Within OFR2, AuPd4In (Cmmm) is found to have a ΔHf of -0.31 eV/atom.
Within PBEsol, ScSbSTe2 (No. 44) is found to have an average DOS within approximately ±0.2 eV of the Fermi level of 0.469 states/eV per atom.
CaMgP2Te3Se3 (No. 1) was studied in LDA, where its volume equals 26.4 Å³/atom.
As measured, BrI (Cmc21) has a formation enthalpy of -2.5 kcal/mol (298 K). BrI (No. 216) was studied in r2SCAN+D3(BJ), where its ΔHf equals 0.41 eV/atom.
Within HSE06, Pb3SnSeSTe2 (No. 6) (ordered Pm structure with 20% unlike-atom pairs) (remark: doubtful: the k-points may have missed a band edge, or a crossing of bands) is found to have a calculated energy band gap of 0.92 eV.
AgCu4CoSn2 (No. 25) (+2% biaxial (010) strain at constant perpendicular cell length) was studied in PBEsol, where its average in-plane stress (tensile positive) equals 5.286 GPa.
TaNi3Si2 (No. 12) was studied in r2SCAN, where its ΔHf equals -0.51 eV/atom.
In experiments on SbI3 (R-3), the band gap is 2.3 eV. SbI3 (P-31m) was studied in HSE06, where its calculated Eg^dir equals 2.298 eV.
Within SCAN, Y3AgCd2 (P-3m1) is found to have an average DOS within approximately ±0.2 eV of the Fermi level of 0.700 states/eV per atom.
Pt2NiIrAl6 (P3m1) was studied in MACE-MPA-0 (machine-learned potential), where its bulk elastic modulus equals 155 GPa.
MnCo4Ni (P2/m) was studied in vdW-DF-cx, where its calculated energy band gap equals 0.00 eV.
As measured, MgGeO3 (phase not stated) has a formation enthalpy of -1208.3 kJ/mol, or -2.5046 eV/atom (298 K). Within MACE-MPA-0 (machine-learned potential), perovskite MgGeO3 (Pnma) is found to have a ΔHf of -2.18 eV/atom.
Sc2InTe (No. 160) was studied in PET-OMAD-S (machine-learned potential), where its volume equals 24.4 Å³/atom.
Within rev-vdW-DF2, CTe2 (No. 136) is found to have a directional harmonic mean hole mass ⟨1/mh*⟩⁻¹ of 0.477 m_e.
Ti2PtCuAl2 (No. 187) (under uniaxial strain of -2.4% in the [1-100] direction, other dimensions fixed) was studied in OFR2, where its calculated energy band gap equals 0.00 eV.
P3Se4 (No. 166) was studied in HSE06 (remark: doubtful: it includes the strain energy of another functional's geometry), where its ΔHf equals 0.28 eV/atom.
KAgHgS2 (P1) was studied in SevenNet-0 (machine-learned potential), where its S-wave velocity of the polycrystalline material equals 1.094 km s⁻¹ and its θD from the mean sound velocity equals 119.9 K.
Sc6Pd2Ga3Sn (No. 107) was studied in PBEsol, where its volume equals 18.6 Å³/atom.
BaCaPt (P4/nmm) was studied in PBEsol, where its volume equals 29.9 Å³/atom.
InBAsSb (No. 123) was studied in OFR2, where its volume equals 20.4 Å³/atom.
In the lab, unstrained SiO2 (P42/mnm) shows an optical gap of 8.75 eV (single crystal, 290 K, optical absorption threshold). SiO2 (No. 19) ((010) in-plane biaxial strain of +2%) was studied in LDA, where its calculated Eg^dir equals 5.785 eV.
In the lab, unstrained CsVCl3 (P63/mmc) shows an ordered moment of 1.97 μB (for V, extrapolated to 0 K, by neutron scattering). Within N12, CsVCl3 (P63/mmc) (+1.5% biaxial strain in the (0001) plane, other dimensions held) (remark: doubtful: the run may have ended in a false, metastable or unconverged electronic or spin state) is found to have a largest on-site spin moment of 1.949 Bohr magnetons, an elastic strain energy of 0.456 meV atom⁻¹ and an average in-plane stress (tensile positive) of 0.399 GPa.
Within r2SCAN+rVV10, MnAg5 (Cmmm) is found to have a net magnetic moment μ of 0.75 μ_B/atom.
Within PBEsol, FeCo3Al2 (No. 123) is found to have a volume of 11.2 Å³/atom.
Cr2P (No. 225) was studied in LDA (remark: doubtful: it includes the strain energy of another functional's geometry), where its ΔHf equals -0.02 eV/atom.
Within r2SCAN, SrCaFeN2 (No. 12) is found to have a calculated energy band gap of 1.13 eV.
CdYCu4 (No. 216) was studied in PBEsol, where its volume equals 15.0 Å³/atom.
BaAl2SnO6 (P21/c) (at 2.5 GPa) was studied in r2SCAN, where its calculated energy band gap equals 3.84 eV.
Pb2CdS3 (No. 38) was studied in r2SCAN, where its directional harmonic mean hole mass ⟨1/mh*⟩⁻¹ equals 0.265 m_e.
Within optB88-vdW, Co2Ge3 (No. 15) is found to have an average DOS within approximately ±0.2 eV of the Fermi level of 0.471 states/eV per atom.
Within PET-OMat-S (machine-learned potential), ordered GeS0.75Te0.25 (No. 15) (remark: doubtful: it relaxed to a cell whose proportions differ from the given one's by over 8%; without LO-TO splitting) is found to have a highest optical phonon frequency at Γ of 270 1/cm.
Within vdW-DF-C09, Hf4C3O (R-3m) is found to have an average DOS within approximately ±0.2 eV of the Fermi level of 0.281 states/eV per atom.